DFT results

[SCAN] bcc Sn in Im-3m, under an applied pressure of 0.5 GPa: cell volume per atom = 26.4 Å³ per atom; vs measured: Sn (I41/amd) at ambient pressure: volume 27.06 Å³/atom (298 K, diffraction)
[PBE] ScYSi2O7 in C2, cell parameters taken from ScInSi2O7 (remark: without LO-TO splitting): highest Γ-point phonon frequency = 1044 cm^-1
[WC] CoPtNi2Si4 in Pm (remark: doubtful: it includes the strain energy of another functional's geometry): formation energy from the elements = -0.62 eV per atom
[PBE] wurtzite InAs in P63mc (remark: doubtful): elastic stiffness constant C44 = 19.87 GPa, ν (Hill average) = 0.290, HV (empirical estimate) = 3.568 GPa, vL (polycrystal) = 3.892 km s⁻¹, polycrystalline transverse sound velocity = 2.116 km s⁻¹, elastic Debye temperature θD = 226.6 K; vs measured: InAs (F-43m): Poisson's ratio 0.28 (polycrystal), longitudinal speed of sound 4.2 km/s, transverse speed of sound 2.35 km/s, Debye temperature 249 K (bulk value); InAs (sphalerite, F-43m): Vickers hardness 3.3 GPa
[r2SCAN+rVV10] TlGaSSe in P-6m2: cell volume per atom = 25.9 Å³ per atom
[PBE] GeVCSn in Pmm2: cell volume per atom = 19.1 Å³ per atom
[CHGNet 0.3.0 (machine-learned potential)] 4H-Ge in P63/mmc, +2.25% biaxial strain in the (0001) plane, other dimensions held: lowest zone-centre optic mode frequency (negative when imaginary) = 21.75 cm^-1
[PET-OMat-S (machine-learned potential)] C54 TiSi2, (001) in-plane biaxial strain of +1%: cell volume per atom = 14.4 Å³ per atom; vs measured: unstrained TiSi2 (Fddd): volume 14.14 Å³/atom (diffraction)